formula, symmetry, system, experimental value, theory, remark, result
W6Fe2Co4B, #227, -, -, GGA-PBE, -, largest local magnetic moment (spin contribution) 0.000 μB
vanadium(IV) oxide, #62, -, -, LAK, -, largest local magnetic moment (spin contribution) 1.105 μB
BaMoP2O8, #12, uniaxial [001] strain of -2%, "BaMoP2O8 (C2/m): ordered moment = 1.42 μB (for Mo, with a calculated covalent form factor, at 1.5 K, by neutron diffraction, on a powder)", LDA, -, largest local magnetic moment (spin contribution) 1.541 μB
CdMnCl4, -, "sheet, +2% uniaxial strain in its plane, at right angles to a shortest lattice vector", -, PBE+U, -, largest local magnetic moment (spin contribution) 4.644 μB
BaVF5, Pmma, -, -, PBE+U, -, largest local magnetic moment (spin contribution) 1.900 μB
Nb2VO6, #136, -, -, PBE+U, -, largest local magnetic moment (spin contribution) 2.500 μB
BaAgMn2F7, #74, -, -, PBE+U, -, largest local magnetic moment (spin contribution) 4.680 μB
MnZrO3, #148, -, -, GGA-PBEsol, -, largest local magnetic moment (spin contribution) 4.378 μB
Mn2BiI, P3m1, -, -, RPBE, -, largest local magnetic moment (spin contribution) 4.267 μB
ferric niobate, #119, -, -, GGA-PBEsol, not the ground state, largest local magnetic moment (spin contribution) 3.749 μB
K3B2V3O12, #189, -, -, PBE+U, -, largest local magnetic moment (spin contribution) 0.000 μB
RbV3Ge2O9, #194, -, -, PBE+U, -, largest local magnetic moment (spin contribution) 1.890 μB
K3MoBr6, Fm-3m, -, -, HSE06@PBE, -, largest local magnetic moment (spin contribution) 2.345 μB
NbW3CrN5, P3m1, -, -, GGA-PBEsol, doubtful, largest local magnetic moment (spin contribution) 0.588 μB
SrCr2Ge2O8, #147, -, -, PBE+U, -, largest local magnetic moment (spin contribution) 2.870 μB
BaFe2PbO6, #123, -, -, GGA-PBEsol, -, largest local magnetic moment (spin contribution) 2.870 μB
Na3VSb2Cl2, #42, -, -, GGA-PBE, -, largest local magnetic moment (spin contribution) 1.977 μB
Sc4V3As3, #186, -, -, GGA-PBE, -, largest local magnetic moment (spin contribution) 0.000 μB
LaRu2BiO6, #155, -, -, HSE, -, largest local magnetic moment (spin contribution) 0.793 μB
rutile-type iron difluoride, -, +1% isotropic strain within the (001) plane, "unstrained FeF2 (P42/mnm): ordered moment = 4 μB (for Fe, 23 K)", PBE+D2, -, largest local magnetic moment (spin contribution) 3.328 μB
alpha-manganous sulfate, -, ferromagnetic, "MnSO4 (Cmcm): ordered moment = 4.8 μB (for Mn, 4.2 K, neutron powder diffraction)", HSEsol, -, largest local magnetic moment (spin contribution) 4.616 μB
Cs2MnSn3O9, #194, -, -, r²SCAN, -, largest local magnetic moment (spin contribution) 2.940 μB
CdCoO2, R-3m, -, -, r²SCAN, -, largest local magnetic moment (spin contribution) 2.590 μB
Eu2TiO4, #139, -, -, LDA, -, largest local magnetic moment (spin contribution) 6.499 μB
Na2Mn2AsSb, #99, -, -, LAK, -, largest local magnetic moment (spin contribution) 3.954 μB
NiCO3, R-3c, -, "ordered moment = 1.9 μB (for Ni, at 4.5 K, by neutron diffraction, on a powder)", r²SCAN, not the ground state, largest local magnetic moment (spin contribution) 1.712 μB
MgLa2MoO6, #148, -, -, GGA-PBE, doubtful, largest local magnetic moment (spin contribution) 0.989 μB
Fe8Co7Ni, #123, -1% isotropic strain within the (001) plane, -, GGA-PBE, -, "largest local magnetic moment (spin contribution) 2.747 μB; elastic strain energy 1.319 meV per atom; average in-plane normal stress (+ tensile, − compressive) -1.508 GPa"
RbFe3F10, #121, -, -, r²SCAN, -, largest local magnetic moment (spin contribution) 4.280 μB
Mn2ZrTiO6, #146, "+1.5% biaxial strain in (0001), no Poisson relaxation", -, revPBE, -, largest local magnetic moment (spin contribution) 4.248 μB
InFeO3, #155, "+3% strain along the [0001] axis, no transverse cell relaxation", -, GGA-PBE, -, largest local magnetic moment (spin contribution) 3.828 μB; elastic strain energy 6.627 meV per atom; uniaxial tensile stress (negative in compression) 6.353 GPa
Ca3Fe2O5, #71, -, -, PBE+U, -, largest local magnetic moment (spin contribution) 3.670 μB